First-principles data

crystal	symmetry	system	functional	atomic volume [Å³/atom]	measured
zincblende boron phosphide	F4̄3m, No. 216	uniaxially strained by -1% along [110]	GFN1-xTB (tight binding)	11.9	unstrained BP (F-43m): volume 11.77 Å³/atom (diffraction)
MoTa₃Nb₂C₃	P3m1, No. 156	-	OFR2	13.6	-
HfTiIr₂Ag₂Ga₂	P4̄m2, No. 115	-	r2SCAN	15.9	-
PdAgSn₄	P4/mmm, No. 123	-	rev-vdW-DF2	25.6	-
Hf₄InPtN₂	P6̄m2, No. 187	-	PET-OMat-S (machine-learned potential)	16.1	-
Ru₄Ni₂AlGa₅	I4mm, No. 107	-	PBEsol	12.9	-
Ti2MoSb	P4/mmm	-	r2SCAN	17.3	-
CaLa₂SnO₆	R3, No. 146	-	MACE-MPA-0 (machine-learned potential)	15.2	-
MgRuPdIn	F4̄3m, No. 216	-	PBEsol	15.8	-
1T-TiS2	P-3m1	-1% uniaxial strain along [11-20]	rVV10	19.4	unstrained TiS2 (P-3m1): volume 19.14 Å³/atom (diffraction)
Pd₃Al	R3̄m, No. 166	-	HSE06	14.5	-
Sn₂GeS₃	Cm, No. 8	-	HSE03	24.0	-
ScSbV2O8	P2	-	HSE06	20.2	-
TaMoS₃Te	P3m1, No. 156	-	HSE06+D3(BJ)	18.8	-
MgS	R3m	-	HSE06	22.6	MgS (Fm-3m): volume 17.61 Å³/atom (diffraction)
YZr₃	Pmm2, No. 25	-	r²SCAN+D3(BJ)	24.9	-
orthorhombic InS	Pnnm	-	r²SCAN+D4	24.0	volume 23.29 Å³/atom (diffraction)
RuSn₂	I4/mcm, No. 140	-	PET-OMat-S (machine-learned potential)	20.1	volume 19.37 Å³/atom (diffraction)
BaMgO₂	P3₁21, No. 152	-	PBEsol	16.7	-
magnesium telluride (MgTe)	R3m, No. 160	+0.5% biaxial strain parallel to (0001)	PBEsol	33.6	unstrained MgTe (P63mc): volume 32.42 Å³/atom (diffraction)
Li₃ScAs₂	P3̄m1, No. 164	-	PET-MAD-S 1.6 (machine-learned potential)	15.9	-
CoMo₃	Immm, No. 71	-	EAM (force field)	15.0	-
cupric oxide (CuO)	P4₂/mmc, No. 131	-	r2SCAN	10.7	CuO (C2/c): volume 10.13 Å³/atom (diffraction)
Mg₃STe₂	Imm2, No. 44	-	r2SCAN	29.6	-
BaSbAsO₆	P312, No. 149	-	PBEsol	14.7	-
Au₂AgZn	R3̄m, No. 166	-	r²SCAN+D3(BJ)	16.3	-
HfTeCl₂	R3m, No. 160	-	PET-MAD-S 1.6 (machine-learned potential)	22.8	-
AgCu₂AsTe₄	I4̄2m, No. 121	-1.6% biaxial strain parallel to (001)	PBEsol	27.0	-
NiCu2	P-3m1	+1.5% uniaxial strain along [11-20]	HSE06	11.4	-
Ta₃Pd₂	I4/mmm, No. 139	-	PBEsol	16.4	-
tellurium disulfide (TeS₂)	C2, No. 5	pressurized to 2 GPa	r²SCAN+rVV10	24.4	-
B3 aluminum arsenide	-	-1% biaxial strain parallel to (111)	GFN1-xTB (tight binding)	21.4	unstrained AlAs (F-43m): volume 22.67 Å³/atom (diffraction)